We ran r²SCAN shifted to the HSE06 gap on HgGa$_{4}$As$_{4}$S (space group R3m) and found that its calculated onset above band gap is 0.10 eV, its onset of direct absorption at 10 per μm is 2.44 eV, its direct absorption at 589 nm is 6.1 per μm and its efficiency of an ideal solar cell 0.5 μm thick by direct absorption is 29.1 %.
We ran HSE06 on beta-bismuth monoiodide and found that its calculated least direct gap is 1.25 eV and its calculated band gap with spin-orbit coupling is 0.00 eV. When it is measured, the band gap is 0.09 eV (ARPES).
When Cd4GeSe6 (space group Cc) is calculated with HSE06, the calculated band gap is 1.66 eV. Measurements on it find a band gap of 1.77 eV (single crystal, direct, photocurrent quantum yield spectra).
We ran r²SCAN+rVV10 on RbAgB2Br8 (space group R-3) and found that its electron density of states mass is 0.51 m_e, its effective density of conduction states at 300 K is 9.2e+18 per cm³, its distance to the next conduction band is 0.99 eV, its hole mass is 2.7 m_e, its hole density of states mass is 6.4 m_e and its effective density of valence states at 300 K is 4.1e+20 per cm³.
When ScMgPdAl (space group F$\bar{4}$3m) is calculated with r2SCAN, the interband ε2 (3 eV) is 11 and the interband ε2 (5 eV) is 8.7.
We ran r2SCAN on Na$_{2}$MnV$_{2}$Se$_{6}$ (space group C2/m) and found that its formation energy is -1.03 eV/atom.
When Y$_{5}$PTe$_{4}$ (space group I4/mmm) is calculated with HSE06, the calculated band gap is 0.00 eV.
When Tl$_{4}$HfS$_{4}$ (space group P$\bar{1}$) is calculated with r²SCAN+rVV10, the mean electron effective mass is 0.73 m_e.
When AgTeF$_{5}$ (space group C2/c) is calculated with r²SCAN shifted to the HSE06 gap, the refractive index at 589 nm (along b) is 1.76, the refractive index at 589 nm (perpendicular to the bc plane) is 1.80 and the refractive index at 589 nm (along c) is 2.41.
We ran r²SCAN+U+rVV10 on RbNiAsBr$_{6}$ (space group P312) and found that its electron density of states mass is 13 m_e, its effective density of conduction states at 300 K is 1.1e+21 per cm³, its distance to the next conduction band of its spin is 0.00 eV, its distance to the conduction bottom of the other spin is 0.69 eV, its hole mass is 7.3 m_e and its hole density of states mass is 10 m_e.
We ran r2SCAN on YHfRhIr (space group F-43m) and found that its mean Bader basin volume (Y) is 13.1 Å³, its mean Bader basin volume (Hf) is 13.9 Å³, its mean Bader basin volume (Rh) is 21.6 Å³ and its mean Bader basin volume (Ir) is 25.6 Å³.
We ran r2SCAN on Ra$_{2}$PbTeO$_{6}$ (space group Fm$\bar{3}$m) and found that its formation energy is -2.05 eV/atom.
When Ti$_{5}$TaC$_{3}$ (space group C2/m) is calculated with r2SCAN, the calculated band gap is 0.00 eV.
When BaPd$_{2}$Ga$_{2}$ (space group I4/mmm) is calculated with r2SCAN, the states at the Fermi level per eV per atom of its element (Ba 5d) is 0.50, the states at the Fermi level per eV per atom of its element (Pd 4d) is 0.25, the states at the Fermi level per eV per atom of its element (Ga 4s) is 0.088 and the states at the Fermi level per eV per atom of its element (Ga 4p) is 0.62.
We ran r2SCAN on PuBO3 (space group #11) and found that its sizes of spin moments (with spin-orbit coupling, Pu) is 4.28 μB and its net spin moment (with spin-orbit coupling) is 4.85 μB per formula unit.
When TlPbErCl$_{6}$ (space group P$\bar{3}$1c) is calculated with r²SCAN+rVV10 (remark: 4f levels left out), the energy above hull is 48 meV/atom, the density is 4.56 g/cm³ and the formation energy with spin-orbit coupling is -1.885 eV/atom.
When Pt$_{5}$B$_{2}$ (space group C2/c) is calculated with r2SCAN, the absorption of a small sphere in water (400 to 700 nm) is 18 μm²/μm³ and the absorption of a small sphere in water (700 to 1350 nm) is 5.9 μm²/μm³.
When CaIn2F8 (space group C2/m) is calculated with r2SCAN, the electron mass (at 4° from [10−1]) is 0.45 m_e, the electron mass (along b) is 0.50 m_e and the electron mass (at 23° from [101]) is 0.53 m_e.
We ran r2SCAN on Au$_{8}$Zn$_{2}$Sb (space group C2/m) and found that its colour CIELAB (L*) is 88, its colour CIELAB (a*) is -1, its colour CIELAB (b*) is 3 and its colour CIELAB (C*) is 3.
We ran HSE06 on NaMg$_{2}$In$_{2}$Cl$_{7}$ (space group C2/m) and found that its calculated band gap is 4.17 eV.
We ran r2SCAN on NbMoGaC (space group P$\bar{3}$m1) and found that its wavelength (dip in reflectance) is 600 nm and its reflectance (dip in reflectance) is 44 %.
We ran r2SCAN on Ti4V2Al3C3 (space group C2/c) (remark: metallic, and in good metals electrons carry most of the heat) and found that its bulk over shear modulus is 1.27, its longitudinal sound speed is 8.65 km/s, its transverse sound speed is 5.36 km/s, its mean sound speed is 5.91 km/s, its Debye temperature is 747 K and its minimum lattice thermal conductivity is 1.9 W/(m K).
We ran r2SCAN on calcium selenite (space group Pnma) and found that its energy above hull is 22 meV/atom, its cohesive energy is 4.64 eV/atom and its density is 3.85 g/cm³.
When CaLa$_{3}$As$_{4}$ (space group Pm$\bar{3}$m) is calculated with r²SCAN+rVV10, the shear modulus is 30.0 GPa, the Young's modulus is 77.9 GPa, the Poisson ratio is 0.30, the density is 5.44 g/cm³, the hydrostatic bulk modulus is 65.3 GPa and the universal anisotropy index is 1.4.
When K$_{2}$Cu$_{3}$Ge$_{5}$O$_{14}$ (space group P$\bar{1}$) is calculated with r²SCAN shifted to the HSE06 gap, the refractive index at long wavelengths is 1.75, the electronic permittivity is 3.05, the refractive index at 589 nm is 1.78, the birefringence at long wavelengths is 0.110, the birefringence at 589 nm is 0.129 and the Abbe number is 31.
We ran r2SCAN on LiYW2O8 (space group P2/c) and found that its energy above hull is 0.0 meV/atom, its cohesive energy is 6.45 eV/atom, its density is 6.73 g/cm³ and its formation energy with spin-orbit coupling is -2.740 eV/atom. As measured, it has a density of 6.73 g/cm³ (wolframite type, single crystal).
When La2Pd5Al3 (space group Ibam) is calculated with r2SCAN, the mean Bader charge (La) is 1.59 e, the mean Bader charge (Pd) is -1.51 e and the mean Bader charge (Al) is 1.46 e.
When SrCrF$_{6}$ (space group C2/m) is calculated with r²SCAN+U, the effective density of valence states at 300 K is 1.7e+20 per cm³, the distance to the next valence band of its spin is 0.21 eV and the distance to the valence top of the other spin is 1.20 eV.
When Ca$_{2}$Pd$_{5}$Al$_{2}$Sn (space group P4/mbm) is calculated with r2SCAN, the quadrupole coupling size (Al) is 4.39 MHz, the highest NQR line (Al) is 1.31 MHz, the field gradient Vzz (Sn) is 7.70 ×10²¹ V/m² and the field gradient's asymmetry (Sn) is 0.00.
We ran r²SCAN+rVV10 on lithium hydrogen sulfate (space group P2$_{1}$/c) and found that its elastic constant (C44) is 12.4 GPa, its elastic constant (C55) is 15.2 GPa, its elastic constant (C66) is 20.0 GPa, its elastic constant (C15) is -3.1 GPa, its elastic constant (C25) is -18.5 GPa and its elastic constant (C35) is 7.6 GPa.
We ran r2SCAN on AgAu$_{5}$Ga$_{2}$ (space group Immm) and found that its colour CIELAB (L*) is 87, its colour CIELAB (a*) is 1, its colour CIELAB (b*) is 8 and its colour CIELAB (C*) is 8.
When Mg$_{3}$Au$_{4}$Ga$_{2}$ (space group C2/m) is calculated with r2SCAN, the interband ε2 (3 eV) is 12 and the interband ε2 (5 eV) is 3.6.